Computed values

Calculations on cubic Na2O (sodium oxide) in Fm-3m with PET-MAD-S 1.6+D3(BJ) (machine-learned potential) (remark: doubtful) yield a direction-averaged lattice contribution to the thermal conductivity at 300 K of 11.21 W/m·K and a lattice thermal conductivity (κxx + κyy + κzz)/3 at 300 K with one isotope per element of 11.22 W/m·K.
Calculations on cubic Laves phase HfW2 (+1% [111] uniaxial strain) with PBEsol yield an intrinsic resistivity at 300 K of 11.1 μΩ cm.
Calculations on hexagonal ZnTe (zinc telluride) in P6_3/mmc with PBEsol yield a volume of 22.9 Å3/atom. Experimentally, ZnTe (F-43m) has a volume of 28.22 Å³/atom (diffraction).
Calculations on full-Heusler LiPd2Ge (-3% [001] uniaxial strain) with PBEsol yield a DOS near EF (about ±0.2 eV) of 0.464 states/eV per atom, a ⟨vF⟩ of 6.741 10⁵ m/s, an orientationally averaged unscreened plasma frequency of 6.995 eV, a basal-plane Drude plasma energy ħω_p of 7.336 eV, an unscreened plasma frequency along c of 6.258 eV and an orientation-averaged ρλ product of 7.870 10⁻¹⁶ Ω m².
With PBE, we obtain for trigonal LuYO3 in P3m1 (fixed LaYO3 cell) a calculated electronic band gap of 3.40 eV.
Calculations on NbC in P-6m2 with r²SCAN yield a DOS near EF (about ±0.2 eV) of 0.784 states/eV per atom, a ⟨vF⟩ of 3.732 10⁵ m/s, an orientationally averaged unscreened plasma frequency of 5.392 eV, a basal-plane Drude plasma energy ħω_p of 5.622 eV, an unscreened plasma frequency along c of 4.899 eV and an orientation-averaged ρλ product of 7.214 10⁻¹⁶ Ω m².
With PBEsol, we obtain for rock-salt strontium oxide in Fm-3m (under 9 GPa pressure) a calculated minimum vertical band gap of 3.093 eV. When SrO (Fm-3m) is measured, the smallest direct gap is 5.79 eV (at X, at an unstated temperature, by optical measurements, on a single crystal).
Calculations on rock-salt sodium chloride in Fm-3m with PBE+D3(BJ) yield a volume of 22.1 Å3/atom. Experimentally, it has a volume of 21.99 Å³/atom (293 K, diffraction).
Calculations on AuCu3-type YIn3 in Pm-3m (biaxially strained by +0.5% in the (001) plane) with PET-OMat-S (machine-learned potential) yield a volume of 25.4 Å3/atom. Experiment gives unstrained YIn3 (Pm-3m) a volume of 24.33 Å³/atom (diffraction).
Calculations on chalcopyrite Ga0.5Al0.5As in I-42d with r²SCAN yield an elastic stiffness c33 of 117.9 GPa, an elastic stiffness c44 of 58.61 GPa, a Poisson's ratio νH in the Hill approximation of 0.247, an empirically predicted hardness HV of 6.917 GPa, a speed of sound (longitudinal, polycrystalline) of 5.529 km s⁻¹ and a polycrystalline transverse sound velocity of 3.203 km s⁻¹.
With r²SCAN, we obtain for hexagonal HfMoN2 in P-6m2 an E_form of -1.03 eV/atom.
Calculations on orthorhombic CdSe (cadmium selenide) in Cmc2_1 with PBE yield a volume of 29.6 Å3/atom. Measurements on CdSe (P63mc) find a volume of 28.05 Å³/atom (diffraction).